First-principles data

[PET-OMat-S (machine-learned potential)] Sc4Pd2Ag in R-3m: cell volume per atom = 21 Å3/atom
[rev-vdW-DF2] W3NbS8 in #166: cell volume per atom = 18 Å3/atom
[DFT (PBEsol)] paolovite (SnPd2): cell volume per atom = 16 Å3/atom
[r2SCAN+rVV10] dicobalt carbide in #58: cell volume per atom = 9 Å3/atom [experiment: volume = 9.38 Å³/atom (diffraction)]
[SevenNet-l3i5 (machine-learned potential)] Pb2CsF5 in #139: cell volume per atom = 21 Å3/atom
[rVV10] Bi3SbSe4Cl4 in Cm: cell volume per atom = 30 Å3/atom
[hybrid DFT (HSE06)] In2Ni in #225: cell volume per atom = 20 Å3/atom
[PET-OMat-S (machine-learned potential)] Co5Ba2Ge4 in #12: cell volume per atom = 19 Å3/atom
[PET-OMAD-S (machine-learned potential)] CuGeP2 in I-42d: cell volume per atom = 18 Å3/atom
[PET-MAD-S 1.6 (machine-learned potential)] Cu8Ag in #148: cell volume per atom = 12 Å3/atom
[DFT (r2SCAN)] Mo5CuAl2 in P-4m2: cell volume per atom = 15 Å3/atom
[SevenNet-0 (machine-learned potential)] Ti2Se in #12: cell volume per atom = 18 Å3/atom [experiment: Ti2Se (Pnnm): volume = 16.46 Å³/atom (diffraction)]